First-principles data

MgPSe3 [R-3] | MACE-MPA-0+D3(BJ) (machine-learned potential) | atomic volume 23.9 Å^3/atom [lab value: volume = 23.91 Å³/atom (diffraction)]
HgCdMg2Te4 [I-4] | r2SCAN meta-GGA (remark: without LO-TO splitting) | ω_max(Γ) 256 1/cm
CuAuBa2 [R3m] | PET-OMAD-S (machine-learned potential) | Voigt–Reuss–Hill shear modulus 5.14 GPa | Hill-averaged Young's modulus 12.87 GPa | C11 45.37 GPa | C12 16.55 GPa | C13 0.25 GPa | C33 3.28 GPa
Au2AgZn4 [R-3m] | HSE06 hybrid DFT (remark: doubtful: it includes the strain energy of another functional's geometry) | formation enthalpy -0.18 eV per atom
CsCl-type InLa | HSE06 hybrid DFT (remark: without LO-TO splitting) | ω_max(Γ) 99 1/cm
Al4NiRhRu2 [Pmm2], -3% strain along [100], no Poisson relaxation | HSE06 hybrid DFT | N(E) within ~0.2 eV of EF 0.151 states/eV per atom | E(ε) − E(0) 14.48 meV/atom | longitudinal stress in uniaxial tension (+) or compression (−) -12.40 GPa
H2InI2Br3 [P1] | MACE-MPA-0+D3(BJ) (machine-learned potential) | formation enthalpy -0.69 eV per atom
InZnTiHf [P4mm] | DFT (PBEsol) | electrical resistivity at 300 K 33.2 μΩ cm
PdRbCsH4 [P-4n2] | r2SCAN meta-GGA | average high-frequency dielectric constant 2.742 | polarization-averaged long-wavelength refractive index 1.656 | refractive index difference ne − no 0.019
PtCaBr6 [R-3] | DFT (PBEsol) | formation enthalpy -1.03 eV per atom
AuYSr2O6 [Fm-3m] | r2SCAN meta-GGA | formation enthalpy -2.27 eV per atom
Al3CuNiPt [P3m1], +1.2% axial strain in the [1-100] direction | EAM (force field) | E(ε) − E(0) -6.289 meV/atom | longitudinal stress in uniaxial tension (+) or compression (−) -8.778 GPa
CoTiSi [P4/nmm], under 10 GPa | r2SCAN meta-GGA | atomic volume 12.5 Å^3/atom
Ga2PtRh3 [P2/m] | SevenNet-l3i5 (machine-learned potential) | atomic volume 14.5 Å^3/atom
Zr2HfSe3Te3 [P3m1], under 3 GPa | HSE06+D3(BJ) | atomic volume 24.2 Å^3/atom
AlB2P2As [Imm2], under biaxial strain of +0.5% in the (100) plane | DFT (PBEsol) | lowest optical-branch frequency at the BZ center (negative for an imaginary mode) 109.0 1/cm
Zn2Cd4Se5Te [Cm] | DFT (PBEsol) | formation enthalpy -0.55 eV per atom
ZnCd3S4 [Pmm2] | WC (remark: doubtful: it includes the strain energy of another functional's geometry) | formation enthalpy -0.67 eV per atom
PbNi2Pt [I-4m2], cell parameters taken from PtNi2Ga | DFT (PBEsol) (remark: without LO-TO splitting) | ω_max(Γ) 284 1/cm
Au2Zn3 [P-3m1] | HSE06 hybrid DFT | N(E) within ~0.2 eV of EF 0.274 states/eV per atom
ZnCoCa2O2Se2 [P3m1] | HSE06 hybrid DFT (remark: not the ground state) | net spin moment 0.38 μ_B/atom
Ni2Au4Ti2B [I4/mmm] | HISS | net spin moment 0.42 μ_B/atom
Cu3Ta [P63/mmc] | r2SCAN meta-GGA | atomic volume 13.2 Å^3/atom
Si4GeSn3 [P2], -1.2% axial strain in the [001] direction | HSE12s | theoretical bandgap energy 0.25 eV
Pb3Ge3Si2 [Pmm2] | DFT (PBEsol) | lowest optical-branch frequency at the BZ center (negative for an imaginary mode) 12.71 1/cm
CaBi2ZrO6 [R3], at 4.5 GPa | r2SCAN meta-GGA (remark: without LO-TO splitting) | ω_max(Γ) 666 1/cm
chalcopyrite CdGeAs2 [I-42d] | HSE06 hybrid DFT | theoretical bandgap energy 0.43 eV [lab value: band gap = 0.53 eV]
AgNaTe [Cmme] | DFT (PBEsol) | conduction-band effective mass 0.39 m₀
SnMg2GeAs2P2 [C2] | mBJ | conduction-band effective mass 0.19 m₀
AlAu4Ti [Cmmm] | MACE-MPA-0 (machine-learned potential) | lowest optical-branch frequency at the BZ center (negative for an imaginary mode) 41.48 1/cm
Al4Cu2AgIr [P3m1] | PET-OMat-S (machine-learned potential) | atomic volume 15.3 Å^3/atom
InLa3O [P4/mmm] | DFT (PBEsol) | ρλ perpendicular to the c-axis 10.61 10⁻¹⁶ Ω m² | ρλ figure of merit for c-axis transport 22.01 10⁻¹⁶ Ω m² | Hill-averaged Poisson ratio 0.291 | polycrystalline longitudinal elastic wave velocity vl 3.811 km/s | polycrystalline transverse sound velocity 2.069 km/s | θD^el 235.4 K